DFT results

| Formula | Symmetry | System | Functional | Remark | Result | experimental value |
|---|---|---|---|---|---|---|
| cubic gadolinium oxide | Ia3̄ | - | DFT (r2SCAN) | - | volume 16 Å³ per atom | volume = 15.70 Å³/atom (diffraction) |
| W3Ge2Si4 | Cm | +2.25% biaxial strain in the (001) plane, other dimensions held | PET-OMat-S (machine-learned potential) | - | energy difference ΔE with respect to the unstrained lattice 20.28 meV atom⁻¹; average in-plane stress (σxx + σyy)/2 (tensile > 0) 9.589 GPa | - |
| orthorhombic FeIr₂Sn₃ | Cmmm | - | DFT (PBE) | - | formation enthalpy 0.0 eV per atom | - |
| trigonal Cu₂InAlO₄ | P3̄m1 | -1% uniaxial strain along [0001] | hybrid DFT (HSE06) | - | computed band gap 2.0 eV | - |
| orthorhombic Nb₃AsP₂ | Fdd2 | - | DFT (PBEsol) | - | volume 16 Å³ per atom | - |
| tetragonal TlAlSb₂ | P4̄m2 | - | DFT (PBEsol) | - | unit-cell edge length a 4.520 Å; lattice parameter c 6.407 Å; ρ 6.024 g/cc; mean nearest-neighbour distance 2.733 Å | - |
| orthorhombic MgZnSiO₄ | I2₁2₁2₁ | - | DFT (PBEsol) | - | volume 11 Å³ per atom | - |
| rhombohedral AuZn₃ | R3̄m | - | PET-OMAD-S (machine-learned potential) | - | VRH shear modulus G 15.43 GPa; E_VRH 44.01 GPa; C11 118.0 GPa; C12 107.0 GPa; C13 58.28 GPa; C33 210.3 GPa | - |
| cubic boron phosphide | - | - | DFT (PBE) | without LO-TO splitting | highest-frequency Γ mode without LO–TO splitting 800 cm^-1 | highest zone-centre phonon = 794 cm⁻¹ (zinc blende, 300 K, Raman scattering) |
| vacancy-ordered double perovskite cesium hafnium chloride | - | - | MACE-MPA-0 (machine-learned potential) | - | bulk modulus K 6 GPa | - |
| Ni2PI | P3m1 | - | MACE-MPA-0 (machine-learned potential) | doubtful: it relaxed to a cell whose proportions differ from the given one's by over 8% | volume 23 Å³ per atom | - |
| trigonal In₃AlGa₂N₆ | P31m | +3% uniaxial strain along [0001], other dimensions held | PBE0@PBE | - | computed lowest direct band-gap energy E_dir 1.986 eV | - |